Simulation summary

Crystal	Symmetry	Case	Functional	Remark	Result	lab value
orthorhombic distrontium silicide	-	-	GGA-PBEsol	-	atomic volume 32.1 Å³/atom	volume 33.35 Å³/atom (diffraction)
MgIn2SiO6	R-3	-	TASK	-	calculated smallest direct gap 3.721 eV	-
Ca2RuPdZn	Imm2	-	PET-OMat-S (machine-learned potential)	-	lowest optical phonon frequency at Γ (imaginary shown as negative) 89.82 cm-1	-
Ba4Sr3MgSi4	Pm	-	HSE	-	atomic volume 34.1 Å³/atom	-
KTaO3 (KTO)	Pm-3m	-	BLYP	-	electron band mass 0.41 m₀	electron mass 0.8 m_e (perovskite, density-of-states, Seebeck coefficient)
Ba2AlP2	Cmc21	-	PET-OMat-S (machine-learned potential)	-	bulk elastic modulus 33 GPa	-
Ir5Cu	P4/mmm	-	r²SCAN	-	single-crystal elastic constant C33 429.5 GPa; single-crystal elastic constant C44 199.9 GPa; ν_VRH 0.262; longitudinal sound velocity v_l (polycrystalline) 5.237 km/s; aggregate shear-wave velocity V_S 2.972 km/s; Debye temperature derived from elastic moduli 409.1 K	-
Pb4SnS5	R-3m	shear strain of +4.5% between the [11-20] and [1-100] directions	r²SCAN	-	strain energy per atom 5.664 meV/atom; shear stress τ 1.533 GPa	-
Sn3Pb	I-42d	-	HSE	-	atomic volume 28.6 Å³/atom	-
Ni5O8	F-43m	-	r²SCAN+rVV10	doubtful	magnetic moment per atom 0.00 μ_B/atom	-
CoPtNi3Al3	Amm2	+1% (010) biaxial strain	r²SCAN	-	unit cell dimension a 2.812 Å; cell parameter along the b axis 8.172 Å; c 8.441 Å; mass density 8.748 g/cc; average nearest-neighbor distance 2.466 Å; min. Al–1NN distance 2.428 Å	-
Hf4GaO8	F-43m	-	HSE	-	calculated energy band gap 0.00 eV	-
HfCuSi	Pnma	-	rSCAN	doubtful: it includes the strain energy of another functional's geometry	enthalpy of formation -0.64 eV/atom	-
Rh2Al3In3	Pmc21	-	GGA-PBEsol	-	DOS within ~0.4 eV of E_F 0.364 states/eV per atom	-
PtIrCu2Al2	Fmm2	-	GGA-PBEsol	-	enthalpy of formation -0.14 eV/atom	-
CsCd4N2As	P4/mmm	-	PET-MAD-S 1.6 (machine-learned potential)	-	single-crystal elastic constant C44 2.94 GPa; ν_VRH 0.345	-
TiFeNiGa	F-43m	-	GGA-PBEsol	not the ground state	enthalpy of formation -0.49 eV/atom	-
SrRh6Sn3P	P-6m2	-	PET-OMAD-S (machine-learned potential)	-	enthalpy of formation -0.62 eV/atom	-
Cd4SnSiO8	P2/m	at a pressure of 1.5 GPa	GGA-PBEsol	-	calculated smallest direct gap 0.763 eV	-
Mg2Be4Se3Te3	P3m1	-	evGW@r²SCAN	-	calculated smallest direct gap 2.956 eV	-
RuMn2Al3	P4/mmm	-	SevenNet-l3i5 (machine-learned potential)	-	atomic volume 13.1 Å³/atom	-
Mg3CrN4	C2/m	-	MACE-MPA-0 (machine-learned potential)	-	lowest optical phonon frequency at Γ (imaginary shown as negative) 111.3 cm-1	-
BaVO3	Pm-3m	uniaxial ε_[111] = +3%, ε_⊥ = 0	GGA-PBEsol	doubtful	max. atomic spin moment m_s 0.292 μ_B	-
Sr2NiH4	I4/mmm	-	GGA-PBEsol	-	enthalpy of formation -0.41 eV/atom	-